* gallium tin telluride (Ga2SnTe) in I-42d, tetragonal, uniaxially strained by +3% along [100]: HSE06 hybrid DFT calculated band gap 0.46 eV
* sodium calcium thallium silicide (NaCaTlSi) in F-43m, cubic: DFT (PBEsol) longitudinal speed of sound in a polycrystal 3.658 km/s, transverse speed of sound in a polycrystal 2.124 km/s, elastic Debye temperature 243.3 K
* C26H12Br4GaS14 in P21/m, monoclinic, -1.6% isotropic strain within the (001) plane: SOGGA density of states within about 0.4 eV of the Fermi level 0.051 states/eV per atom
* Lu2Mo2C3 in C2/m, +1.5% biaxial strain in the (001) plane: PBEsol+SOC density of states within about 0.2 eV of the Fermi level 0.325 states/eV per atom
* Ti3Cu4 intermetallic in I4/mmm, tetragonal: DFT (PBEsol) volume 13.5 Å³/atom; vs measured: volume 13.86 Å³/atom (diffraction)
* zirconium iron phosphide (ZrFe6P4) in P-6m2, hexagonal: SevenNet-0 (machine-learned potential) lowest optical phonon at the zone centre (negative if imaginary) 71.19 cm⁻¹
* cobalt nickel germanide (CoNi3Ge2) in P4mm, tetragonal, +0.8% isotropic strain within the (001) plane: r2SCAN meta-GGA density of states within about 0.2 eV of the Fermi level 0.654 states/eV per atom, energy relative to the unstrained cell 1.147 meV/atom, mean in-plane stress, positive in tension 1.972 GPa
* BaSrScNbO6 in R3, rhombohedral: HSE06 hybrid DFT calculated band gap 4.45 eV
* ordered Cd0.4Hg0.6S in R3m, rhombohedral, uniaxially strained by -1.2% along [1-100]: PET-MAD-S 1.6 (machine-learned potential) energy relative to the unstrained cell 0.424 meV/atom, uniaxial stress, positive in tension -0.424 GPa
* ordered ZrSe0.5S0.5 in P-3m1, trigonal: MACE-MPA-0 (machine-learned potential) volume 18.9 Å³/atom
* ScOF in Pmmn, orthorhombic: QSGW calculated smallest direct gap 8.912 eV
* Li2HgSiSSe3 in Cm, monoclinic: r2SCANh calculated smallest direct gap 2.421 eV, median energy of the optical transitions 6.473 eV
* Rb2SrCaAsP in Pm, +3% uniaxial strain along [100]: r2SCAN+D3(BJ) (remark: doubtful) hole mass (harmonic mean over directions) 1.234 m_e
* Ca5In intermetallic in C2/m, monoclinic: HSE06 hybrid DFT calculated band gap 0.00 eV
* Ag5In2Sn intermetallic in I4/mmm, tetragonal: r2SCAN meta-GGA volume 19.8 Å³/atom
* Y6Sb5S in C2/m, monoclinic: r2SCAN-L (remark: doubtful: it includes the strain energy of another functional's geometry) formation energy -1.45 eV/atom